DFT results

| Crystal | Space group | System | lab value | Functional | Average volume per atom [Å³/atom] |
|---|---|---|---|---|---|
| SnSi2O6 | No. 5 | - | - | r2SCAN+rVV10 | 14 |
| Ge5SSe2Te2 | Cm | -1.5% biaxial strain in the (001) plane | - | DFT-PBEsol | 23 |
| GaBP2 | R3m | +0.5% uniaxial strain along [0001] | - | MACE-MPA-0 (machine-learned potential) | 16 |
| PbSnO3 | No. 38 | ε_[001] = -2%, uniaxial | unstrained PbSnO3 (Fd-3m): volume = 15.39 Å³/atom (diffraction) | DFT-PBE | 14 |